Computed values

r²SCAN predicts that monoclinic CsF6In2Na (Pc) has a self-trapping energy EST of a hole of 1.59 eV and a STH level depth of 3.21 eV.
DD-r²SCANH predicts that orthorhombic Al2O3 (Pna2_1) has a calculated band gap Eg of 9.08 eV. In experiments on Al2O3 (phase not stated), the band gap is 8.7 eV.
an estimate of Ce³⁺'s light (r²SCAN+U ΔSCF and a learned potential's force constants) gives Ca2Si5N8 (P21) a Ce(III) luminescence Stokes shift (est.) of 0.23 eV and a predicted full width at half maximum of each of the two Ce³⁺ emission sub-bands at room temperature of 198 meV.
r²SCAN+rVV10 predicts that rhombohedral AcLi6Sb3 (R-3m) has a ρ of 4.88 g cm⁻³, an energy relative to competing phases of 2 meV atom⁻¹ and a cohesive energy per atom of 3.09 eV per atom.
r²SCAN gives Sc4Sn2N3 (P-3m1) a formation energy of -1.50 eV per atom.
r²SCAN gives orthorhombic AsGeTa (Pnma) a volume per atom of 17.0 Å^3/atom.
r²SCAN+rVV10 predicts that a neutral bismuth vacancy defect in triclinic BiK2S2 (P-1) (Bi-rich conditions) has a defect formation enthalpy ΔHf of 1.53 eV.
r²SCAN gives hexagonal N15V14 (P-6m2) a B0 of 336 GPa.
r²SCAN predicts that hexagonal AlLa3NiO7 (P6_3) has a B0 of 118 GPa.
r²SCAN predicts that a tetragonal Ga3GeNa(113) slab (P4/mmm) (remark: perhaps lowered by a distortion) has an E_surf of 0.56 J m-2.
r²SCAN gives B2 RuSi a ρ of 8.67 g cm⁻³, an energy relative to competing phases of 13 meV atom⁻¹, a cohesive energy per atom of 6.12 eV per atom and a Fermi-level density of states of 0.12 per eV per atom. When it is measured, the density is 8.5 g/cm³ (β, B2).
r²SCAN gives an orthorhombic AlMnZr(113) slab (Cmcm) an E_surf of 1.92 J m-2.